Simulation summary

In experiments on Se2 Ti1 (P-3m1) at ambient pressure, the volume is 21.80 Å³/atom (diffraction). optB88-vdW predicts that Se2 Ti1 (No. 194) (at 2 GPa) has a volume per atom of 21.8 Å³ per atom.

rev-vdW-DF2 predicts that Bi1 Ga1 Ge2 Te5 (No. 156) has a volume per atom of 29.0 Å³ per atom.

GFN1-xTB (tight binding) predicts that Hf1 O8 Ti3 (No. 6) (-1% biaxial strain in the (001) plane) (remark: doubtful: it relaxed to a cell whose proportions differ from the given one's by over 8%) has a volume per atom of 15.9 Å³ per atom.

SevenNet-l3i5 (machine-learned potential) gives Hf2 Mg1 O6 Zn1 (No. 146) a volume per atom of 11.8 Å³ per atom.

Experimentally, unstrained GeO2 (P42/mnm) has a volume of 9.26 Å³/atom (diffraction). revPBE+D3 predicts that rutile GeO2 (P42/mnm) (-2% biaxial strain in the (001) plane) has a volume per atom of 9.7 Å³ per atom.

PBE gives As1 Ga1 In1 N1 (No. 160) a volume per atom of 19.7 Å³ per atom.

PBE predicts that Mn4 S1 Se1 Te2 (No. 160) has a volume per atom of 27.8 Å³ per atom.

Measurements on Ag1 Mg1 Y1 (P-62m) find a volume of 23.37 Å³/atom (diffraction). PET-MAD-S 1.6 (machine-learned potential) predicts that Ag1 Mg1 Y1 (No. 189) has a volume per atom of 23.3 Å³ per atom.

When Cl6 Cs2 In1 Li1 (R-3m) is measured, the volume is 28.02 Å³/atom (diffraction). PET-OMAD-S+D3(BJ) (machine-learned potential) gives Cl6 Cs2 In1 Li1 (No. 225) a volume per atom of 25.3 Å³ per atom.

PBEsol gives N8 O6 Sc1 Si6 Y3 (No. 8) (+1% uniaxial strain along [100]) a volume per atom of 11.5 Å³ per atom.

r2SCAN gives Cu1 K2 Sb1 (No. 63) a volume per atom of 32.5 Å³ per atom.

Measurements on unstrained GaS (P63/mmc) find a volume of 21.57 Å³/atom (diffraction). PBE+D3 gives beta-GaS (P63/mmc) (-0.75% biaxial strain in the (0001) plane) a volume per atom of 21.9 Å³ per atom.

Experimentally, CaSnO3 (R-3) at ambient pressure has a volume of 13.29 Å³/atom (diffraction). PET-MAD-S 1.6 (machine-learned potential) gives ilmenite-type CaSnO3 (at 9 GPa) a volume per atom of 12.6 Å³ per atom.

Experiment gives unstrained NiSi2 (Fm-3m) a volume of 13.17 Å³/atom (diffraction). PBE predicts that fluorite-type NiSi2 (+0.75% biaxial strain in the (001) plane) has a volume per atom of 13.5 Å³ per atom.

PET-MAD-S 1.6 (machine-learned potential) predicts that Al2 N7 Sc4 Y1 (No. 107) has a volume per atom of 11.2 Å³ per atom.

PBE+D3(BJ) predicts that Mo2SSe3 (P-3m1) (+0.8% biaxial strain in the (0001) plane) has a volume per atom of 19.3 Å³ per atom.

MACE-MPA-0 (machine-learned potential) gives Al1 As1 In2 P2 (No. 44) a volume per atom of 25.4 Å³ per atom.

EAM (force field) gives Ag1 Co2 Ti1 (No. 25) (remark: doubtful: it relaxed to a cell whose proportions differ from the given one's by over 8%) a volume per atom of 14.5 Å³ per atom.

PBEsol predicts that Cd1 Te5 Zn4 (No. 119) has a volume per atom of 29.1 Å³ per atom.

MACE-MPA-0 (machine-learned potential) gives ScGdCuO4 (Cmcm) a volume per atom of 12.2 Å³ per atom.

rev-vdW-DF2 predicts that B2 N3 Sb1 (No. 63) (at 4 GPa) has a volume per atom of 10.8 Å³ per atom.

r2SCAN predicts that Al2 O6 Sn1 Sr1 (No. 123) has a volume per atom of 10.2 Å³ per atom.

PBE predicts that Hf1 O5 W1 (No. 7) has a volume per atom of 14.2 Å³ per atom.

PBE predicts that Ti2MnFe (P4/mmm) has a volume per atom of 13.1 Å³ per atom.

In the lab, CaF2 (Fm-3m) shows a volume of 13.59 Å³/atom (diffraction). r2SCAN+D3(BJ) predicts that CaF2 (Fm-3m) has a volume per atom of 13.3 Å³ per atom.

PET-OMat-S (machine-learned potential) gives Ca2 Mn1 O8 Ti2 (No. 12) a volume per atom of 12.4 Å³ per atom.

rev-vdW-DF2 predicts that C1 Nb1 Si1 Sn1 (No. 160) has a volume per atom of 16.8 Å³ per atom.

In the lab, Mn1 Pd2 Sb1 (Fm-3m) shows a volume of 16.48 Å³/atom (diffraction). PET-OMat-S (machine-learned potential) predicts that Mn1 Pd2 Sb1 (No. 221) has a volume per atom of 17.2 Å³ per atom.

LDA gives Sn3 Zn1 (No. 194) a volume per atom of 23.4 Å³ per atom.

In experiments on F3 In1 (R-3c) at ambient pressure, the volume is 15.19 Å³/atom (diffraction). r2SCAN predicts that F3 In1 (No. 167) (at 12 GPa) has a volume per atom of 12.0 Å³ per atom.

PET-MAD-S 1.6 (machine-learned potential) gives Ge1 O4 Sn1 (No. 14) (-0.8% biaxial strain in the (001) plane) a volume per atom of 9.7 Å³ per atom.

PBE gives Al1 Cd1 Mg14 (No. 187) a volume per atom of 22.1 Å³ per atom.